| compound | space group | system | functional | remark | result | expt. |
|---|---|---|---|---|---|---|
| Ba3SnO4 | Pmn21 | Li on Sn's site | r2SCAN, against HSE06's band edges | - | donor level below the CBM 2.35 eV; energy of the defect's acceptor level (E_VBM = 0) 0.55 eV; depth of the deepest CTL from the closest band edge 0.55 eV | - |
| cristobalite-type BAsO4 | I-4 | - | r2SCAN+rVV10 | - | electron effective mass m* 0.65 m_e | - |
| Ca5Ni2Sb | I4/mcm, No. 140 | (112) surface, spin-unpolarized | DFT (PBEsol) | - | work function Φ 2.58 eV | - |
| ScNiP | Pnma, No. 62 | (100) surface, spin-unpolarized | DFT (PBEsol) | - | E_surf 2.15 J/m² | - |
| β-Mg2Si | - | - | DFT (PBEsol) | - | volume 21.1 A^3/atom | volume = 21.34 Å³/atom (diffraction) |
| CuZn2AlTe4 | I-42m, No. 121 | substitutional Hg on the Al site | the study of a defect (r2SCAN, against HSE06's band edges) | - | defect formation energy for a midgap Fermi level, minimized over the allowed atomic chemical potentials -0.13 eV | - |
| Y16Bi15VO48 | P1 | - | DFT (r2SCAN) | - | bulk elastic modulus 47 GPa | - |
| Ag2CdGeS4 | Pmn21, No. 31 | (120) surface | r2SCAN+rVV10 | perhaps lowered by a distortion | E_surf 0.37 J/m² | - |
| YZn15V16O48 | P1, No. 1 | - | r2SCAN+U | - | D_calc 5.13 g/cm³; energy above the lowest-energy combination of other phases 39 meV atom⁻¹ | - |
| Pb2Bi2Te5 | P-3m1, No. 164 | - | vdW-DF3-opt2 | - | volume 35.0 A^3/atom | - |
| CaZnGe | P63/mmc | - | DFT (r2SCAN) | - | bulk elastic modulus 56 GPa | - |
| Ga8Al8SbAs8P7 | P1, No. 1 | - | r2SCANh | - | theoretical Eg^SOC 2.03 eV; D_calc 4.05 g/cm³; energy above the lowest-energy combination of other phases 39 meV atom⁻¹ | - |
| CaRuO4 | Pbcn, No. 60 | (111) surface | DFT (r2SCAN) | - | non-dissociative H2 adsorption energy with the r2SCAN functional -0.12 eV | - |
| Sr4ZnO5 | I4 | (130) surface | DFT (r2SCAN) | - | E_surf 0.49 J/m² | - |
| IrGa3 | P42/mnm, No. 136 | - | hybrid DFT (HSE06) | - | theoretical min. direct gap 0.33 eV | - |
| Hf2B3 | Cmcm, No. 63 | - | RPA on RPBE's orbitals, for r2SCAN+rVV10's lowest face | - | RPA surface energy 2.48 J/m² | - |